Simulation summary

Compound & Space group & System & Functional & Remark & Result & measured \\
\hline
Sc3In2Al3N8 & P2/m & neutral N self-interstitial (N_i), 32-atom cell & r2SCAN & - & cell spin magnetic moment 1 Bohr magnetons; largest local spin magnetic moment μ_spin 0.219 Bohr magnetons & - \\
Pd6Ga8Al & R-3 & (0001) surface, 10.3 Å film & HSE06 & - & electron work function 4.31 eV & - \\
In2Ga2AlAs5 & I-4m2 & - & PBEsol & without LO-TO splitting & highest phonon wavenumber at q = 0 (without LO–TO splitting) 358 cm⁻¹ & - \\
Pd4As(001) slab & P-421c & 8.5 Å film & r2SCAN & - & surface energy 1.55 J m⁻² & - \\
AgCu2(11-20) slab & P-3m1 & 5.4 Å film & PBEsol & - & surface energy 1.45 J m⁻² & - \\
Nb2NiAl3(10-10) slab & P63/mmc & 8.9 Å film & SOGGA & - & DOS within ~0.2 eV of EF 0.661 states/eV per atom & - \\
2H-Ge & - & - & PBEsol & - & average volume per atom 22.8 Å³/atom & Ge (Fd-3m): volume 22.63 Å³/atom (diffraction) \\
Rb2CdZn2O4(110) slab & C2/m & 6.5 Å film & GAM & - & conduction band minimum below the vacuum level 2.18 eV & - \\
Ca2Bi2O7 & Imma & - & HSE06 & - & ΔEf -1.71 eV/atom & - \\
Cu2ZrS3 & - & neutral Cu-on-S antisite (CuS) (next to 3 Cu and 1 Zr) in a sheet, 36-atom cell & PBEsol & - & cell spin magnetic moment 0.998 Bohr magnetons; largest local spin magnetic moment μ_spin 0.155 Bohr magnetons & - \\
Ca6GaAl & I4/mmm & (100) surface, 13.1 Å film & HSE06 & doubtful: it includes the strain energy of another functional's geometry & surface energy 0.57 J m⁻² & - \\
CsH6AsC2Se2 & C2/c & - & MS1 & - & calculated largest eigenvalue gap in the neighborhood of the Fermi level 2.926 eV; calculated occupied-unoccupied gap 2.926 eV & - \\
2H-NbSe2 & P63/mmc & As replacing Se (AsSe), 1 in 16 & LDA & doubtful: it includes the strain energy of another functional's geometry & ΔE_sub 1.63 eV & - \\
LaAlGe2(001) slab & Cmcm & 7.1 Å film & PET-OMAD-S (machine-learned potential) & - & surface energy 0.42 J m⁻² & - \\
ordered ScTe2.5S0.5 & Cm & - & LDA & doubtful & DOS within ~0.4 eV of EF 0.311 states/eV per atom & - \\
CdTe & Pbca & (010) surface, 13.8 Å film & WC & - & conduction band minimum below the vacuum level 3.92 eV & CdTe (F-43m): electron affinity 4.28 eV (p-type) \\
scheelite-type ScVO4(101) slab & - & 8.8 Å film & PBEsol & - & surface energy 0.83 J m⁻² & - \\
Ag2Sn & P-62m & - & HISS & - & DOS within ~0.4 eV of EF 0.255 states/eV per atom & - \\
ordered LaSe0.75S1.25 & P1 & - & r²SCANh & - & calculated band gap 1.05 eV & - \\
Mg2Zn3S2Te3 & R3m & - & r²SCAN-L & doubtful: it includes the strain energy of another functional's geometry & ΔEf -0.84 eV/atom & - \\
B4NP2As(010) slab & Cm & 4.6 Å film & HSE06 & doubtful: it includes the strain energy of another functional's geometry & surface energy 1.07 J m⁻² & - \\
Au5In2Sb2(11-20) slab & P-3m1 & 4.1 Å film & HSE06 & doubtful: it includes the strain energy of another functional's geometry & surface energy 0.44 J m⁻² & - \\
ordered Cs0.4Li0.6I & C2/m & - & vdW-DF-cx & doubtful: it includes the strain energy of another functional's geometry & ΔEf -1.86 eV/atom & - \\
V6CrMo4In & Imm2 & - & r2SCAN & - & calculated band gap 0.00 eV & - \\